First-principles data

Al3PAs2 [P3m1], (11-20) slab, 9.9 Å film by HSE03 -> computed Eg (direct) 1.487 eV
In2AsSb [Cm], (010) surface, 11.4 Å film by PBE -> density of states within about 0.2 eV of the Fermi energy 0.442 states/eV per atom
CoNiSi4 [P4/mmm], (101) slab, 6.2 Å film by PBEsol -> mean nearest-neighbour distance 2.276 Å, film thickness (nucleus to nucleus) 4.444 Å, shortest nearest-neighbor distance 2.253 Å
WMoS4 [P-6m2] by rSCAN -> computed largest eigenvalue gap in the neighborhood of the Fermi level 0.910 eV, computed energy separation between the highest filled and lowest empty states 0.910 eV; vs experimental value: WMoS4 (alloy, P63/mmc): band gap 1.4 eV (photoluminescence at ambient conditions)
Sr4In2PN [Amm2], (010) slab, 7.9 Å film by PBE -> mean nearest-neighbour distance 2.714 Å, film thickness (nucleus to nucleus) 6.407 Å, shortest nearest-neighbor distance 2.328 Å
1T-tantalum disulphide, sheet, 2 layers by r2SCAN -> density of states within about 0.2 eV of the Fermi energy 0.518 states/eV per atom
Zr2GeSi3N8 [R3m] by PET-MAD-S 1.6 (machine-learned potential) -> enthalpy of formation -0.92 eV atom⁻¹
1T-nickel ditelluride, Te_Ni⁰ defect, 27-atom cell, Ni-rich by PBEsol (remark: doubtful) -> E_f 2.75 eV